Calculated properties

Crystal & Symmetry & System & Theory & Result & lab value \\
\hline
2H-niobium(IV) selenide & - & uniaxial strain ∥ [1-100]: +4.5% & HSE06+D3(BJ) & volume per atom 21.1 Å³ per atom & unstrained NbSe2 (P63/mmc): volume = 21.44 Å³/atom (diffraction) \\
ordered BCl0.5Br2.5 & Pm, monoclinic & under an applied pressure of 1 GPa & HSE06+BSE & E_B of the lowest-lying direct exciton 2.443 eV; E_opt (first bright exciton) 3.981 eV; n(589 nm) with excitonic effects 1.953 & - \\
ordered GeSe0.5Te0.5 & Cm, monoclinic & - & r²SCAN+rVV10 & volume per atom 26.1 Å³ per atom & - \\
Zr2CuSb3 & P-4m2, tetragonal & - & PET-OMAD-S (machine-learned potential) & volume per atom 21.4 Å³ per atom & volume = 22.51 Å³/atom (diffraction) \\